Calculated properties

cubic Co (cobalt) (Fm-3m), (111) facet, 10.0 Å thick by WC → net spin moment 1.68 Bohr magnetons per atom
wurtzite silicon carbide by WC (remark: doubtful: it includes the strain energy of another functional's geometry) → heat of formation -0.26 eV/atom [experiment: SiC (phase not stated): formation enthalpy = -65.3 kJ/mol (298 K, marked uncertain)]
orthorhombic BaSrHgBi2 (Ima2) by PBE+D3 → heat of formation -0.69 eV/atom
hexagonal ZrMoN2 (P-6m2) by DFT (PBEsol) → N(E) within ~0.2 eV of E_F 0.532 states/eV per atom
Hf2SnS6, Sn_{S}[0] (next to 2 Hf and 1 Sn) in a sheet, 27-atom simulation cell by r2SCAN meta-GGA → calculated maximum bandgap in the neighbourhood of the Fermi energy 0.478 eV
tetragonal PdSe (palladium(II) selenide) (P42/m), Sb_{Pd} (site 3 of 3), 1-in-16 replacement by DFT (PBE) → unit-cell parameter a 6.908 Å, c 7.044 Å, mean distance between the dopant and its 4 nearest neighbours 2.760 Å, per-atom volume change ΔV/V_0 2.542 %
trigonal MgCd5O6 (P3m1) by AM05 (remark: doubtful: it includes the strain energy of another functional's geometry) → heat of formation -1.27 eV/atom
tetragonal CdIn2O4 (cadmium indate) (I41/amd) by DFT (PBE) → unit-cell parameter a 6.599 Å, c 9.330 Å
rhombohedral AlBSb2 (R3m), Va_{Sb}[0] (next to 3 Al and 1 B), 28-atom simulation cell by DFT (PBEsol) → N(E) within ~0.4 eV of E_F 0.188 states/eV per atom
monoclinic Mo4S5TeSe2 (Pm) by DFT (PBEsol) (remark: doubtful: it includes the strain energy of another functional's geometry) → formation energy referenced to the Pm phases of Mo4S5Se3 and Mo4S5Te3 0.833 meV/atom
FeCo5 (P2/m) by DFT (PBEsol) → unit-cell parameter a 4.261 Å, unit cell dimension b 2.466 Å, c 6.035 Å, ρ 9.180 g/cm^3, average nearest-neighbor distance 2.446 Å, β (conventional cell) 90.10 °
cubic ZrO2 (Fm-3m) by GW (G0W0@PBE) → calculated band-gap energy 4.77 eV [experiment: band gap = 5.8 eV (cubic fluorite, indirect)]
ScBiSSeTe, Te_{S}[0] (next to 2 Bi and 4 Sc) in a sheet, 20-atom supercell, referenced to the pure elements by PET-OMAD-S (machine-learned potential) → formation enthalpy 1.13 eV
SnPb2Mg3Se6 (C2/m), (010) surface, 12.4 Å film by r2SCAN meta-GGA → average nearest-neighbor distance 2.677 Å, slab thickness d between the centres of the outermost atoms 10.67 Å, separation of the closest pair of atoms 2.575 Å
rock-salt tin selenide, (110) facet, 4.2 Å thick by HSE06 hybrid DFT → conduction band minimum below the vacuum level 3.40 eV [experiment: SnSe (orthorhombic (GeS-type, Pnma)): electron affinity = 4.03 eV ((100) face, photoemission plus optical absorption)]
orthorhombic SrCaSn (Pnma) by RPBE+D3 (remark: doubtful: it includes the strain energy of another functional's geometry) → heat of formation -0.64 eV/atom